Calculated properties

With SevenNet-l3i5 (machine-learned potential), we obtain for CoMn3 in P6_3/mmc (under 2 GPa) a mean atomic volume of 11 Å³ per atom.
With DFT-r2SCAN, we obtain for Mg4Na2Cs2Sb3As in I4mm a mean atomic volume of 33 Å³ per atom.
Calculations on delafossite silver gallium oxide in R-3m with r²SCAN+D3(BJ) yield a mean atomic volume of 12 Å³ per atom. As measured, AgGaO2 (Pna21) has a volume of 13.59 Å³/atom (293 K, diffraction).
With SevenNet-0 (machine-learned potential), we obtain for Co2Zr8N in C2/m a mean atomic volume of 19 Å³ per atom.
Calculations on Pb2SO in Pmma with MACE-MPA-0 (machine-learned potential) yield a mean atomic volume of 22 Å³ per atom.
With DFT-PBEsol, we obtain for Rh3RuZr2Hf2 in Cm a mean atomic volume of 17 Å³ per atom.
Calculations on C54 titanium digermanide with rVV10+SOC yield a mean atomic volume of 17 Å³ per atom. In experiments on it, the volume is 15.97 Å³/atom (diffraction).
With HSE12s, we obtain for gallium in R-3m a mean atomic volume of 18 Å³ per atom. In experiments on Ga (Cmcm), the volume is 18.63 Å³/atom (220 K, diffraction).
Calculations on lithium tetraselenophosphate in Pmn2_1 (-2.4% equibiaxial strain in (010)) with PET-MAD-S 1.6+D3(BJ) (machine-learned potential) yield a mean atomic volume of 22 Å³ per atom.
With DFT-r2SCAN, we obtain for manganese aluminum in P4/mmm a mean atomic volume of 13 Å³ per atom.
With rVV10, we obtain for CH4N2Se in Pmc21 a mean atomic volume of 12 Å³ per atom.
Calculations on Bi2BaO4 in R-3m with vdW-DF2 yield a mean atomic volume of 22 Å³ per atom.
With DFT-PBEsol, we obtain for GeSi2 in P6_222 a mean atomic volume of 16 Å³ per atom.
With r²SCAN+D3(BJ), we obtain for IrCa2O4 in I4/mmm a mean atomic volume of 13 Å³ per atom. In experiments on IrCa2O4 (P-62m), the volume is 11.70 Å³/atom (diffraction).
With MACE-MPA-0 (machine-learned potential), we obtain for GeSb2Se2Te2 in R-3m a mean atomic volume of 27 Å³ per atom.
With r²SCAN+rVV10, we obtain for C7F5N in Pc a mean atomic volume of 12 Å³ per atom. Measurements on C7F5N (Cmce) find a volume of 12.83 Å³/atom (diffraction).
With DFT-r2SCAN, we obtain for CoFeRu4Sc6 in P4/mmm (remark: doubtful) a mean atomic volume of 16 Å³ per atom.
Calculations on In4Ta2O11 in P-1 with SevenNet-0 (machine-learned potential) yield a mean atomic volume of 13 Å³ per atom.
Calculations on CrHf2N in P6_3/mmc with DFT-PBEsol (remark: not the ground state) yield a mean atomic volume of 15 Å³ per atom.
Calculations on Al4PtCoRh2 in R-3m (+1% equibiaxial strain in (0001)) with DFT-PBEsol yield a mean atomic volume of 13 Å³ per atom.
With DFT-r2SCAN, we obtain for BiMgNaI6 in P312 a mean atomic volume of 40 Å³ per atom.
With DFT-PBEsol, we obtain for GaCu2AuS4 in I-42m a mean atomic volume of 19 Å³ per atom.
Calculations on SnCdMg3O6 in R3m with PET-OMat-S (machine-learned potential) yield a mean atomic volume of 14 Å³ per atom.
Calculations on hexagonal NiMnSi (under 3 GPa) with DFT-HSE06 (remark: doubtful) yield a mean atomic volume of 12 Å³ per atom.
With rev-vdW-DF2, we obtain for molybdenum trioxide in Cmcm (+1.6% equibiaxial strain in (100)) a mean atomic volume of 13 Å³ per atom. Experiment gives unstrained MoO3 (Pnma) a volume of 12.69 Å³/atom (diffraction).
With DFT-r2SCAN, we obtain for In2Au3PdCa2 in P3m1 a mean atomic volume of 22 Å³ per atom.
Calculations on Pd2CaSrO6 in Amm2 (-0.8% [010] uniaxial strain) with MACE-MPA-0 (machine-learned potential) yield a mean atomic volume of 12 Å³ per atom.
With r²SCAN+D3(BJ), we obtain for ZrMo2O8 in P-3m1 a mean atomic volume of 16 Å³ per atom. Experimentally, ZrMo2O8 (C2/c) has a volume of 13.00 Å³/atom (diffraction).
With DFT-r2SCAN, we obtain for In2Pd6Sc in P-62m a mean atomic volume of 17 Å³ per atom.
With DFT-r2SCAN, we obtain for Ga6Sr4O12S in I-43m a mean atomic volume of 19 Å³ per atom.
Calculations on AlGa2InAs4 in I-4 with DFT (LDA) yield a mean atomic volume of 23 Å³ per atom.
With DFT-r2SCAN, we obtain for YTaO4 in P-4m2 (at 2.5 GPa) a mean atomic volume of 11 Å³ per atom. Experimentally, YTaO4 (P2/c) at ambient pressure has a volume of 12.25 Å³/atom (diffraction).